{"formula": "Ga2Al2SiO8", "sg": "Cm", "case": "nitrogen-on-oxygen substitution (NO) (next to 2 Al and 1 Si), x_N = 12.5%", "xc": "r2SCAN meta-GGA", "lattice constant a [Å]": 12.06, "lattice constant b [Å]": 2.927, "lattice constant c [Å]": 9.219, "mean distance from the doped site to its 3 nearest neighbours [Å]": 1.874, "change in volume per atom [%]": 2.227}
{"formula": "In2GaAlN4", "sg": "I-4", "xc": "DFT (PBEsol)", "lattice constant a [Å]": 4.733, "lattice constant c [Å]": 9.276}
{"formula": "cobalt nickel silicide Co2NiSi6", "sg": "P-3m1", "case": "manganese-on-cobalt substitution (MnCo), x_Mn = 25%", "xc": "DFT (PBE)", "lattice constant a [Å]": 3.797, "lattice constant c [Å]": 9.454, "mean distance from the doped site to its 8 nearest neighbours [Å]": 2.380, "change in volume per atom [%]": 1.358}
{"formula": "TiSi5C6", "sg": "P3m1", "xc": "DFT (PBEsol)", "lattice constant a [Å]": 3.108, "lattice constant c [Å]": 15.43}
{"formula": "α-La3Al11", "xc": "r2SCAN meta-GGA", "lattice constant a [Å]": 4.430, "lattice constant b [Å]": 10.07, "lattice constant c [Å]": 13.14, "experiment": "a = 4.431 Å (diffraction, on the paper's own axes)"}
{"formula": "Y2GeSiO7", "sg": "Cm", "xc": "DFT (PBE)", "lattice constant a [Å]": 6.986, "lattice constant b [Å]": 9.153, "lattice constant c [Å]": 4.894, "density [g/cm³]": 4.240, "mean distance to the nearest neighbour [Å]": 1.795, "β of the conventional cell [°]": 102.2}
{"formula": "magnesium manganese nitride Mg2Mn2N", "sg": "Cmmm", "case": "copper-on-manganese substitution (CuMn) (12-fold site), site fraction 1/12", "xc": "DFT (PBE)", "lattice constant a [Å]": 6.080, "lattice constant b [Å]": 6.203, "lattice constant c [Å]": 3.742, "mean distance from the doped site to its 12 nearest neighbours [Å]": 2.882, "change in volume per atom [%]": -0.811}
{"formula": "lanthanum yttrium nitride LaY4N5", "sg": "R-3m", "xc": "DFT (PBE)", "lattice constant a [Å]": 3.520, "lattice constant c [Å]": 43.33, "density [g/cm³]": 6.049, "mean distance to the nearest neighbour [Å]": 2.482, "shortest distance between two atoms [Å]": 2.471}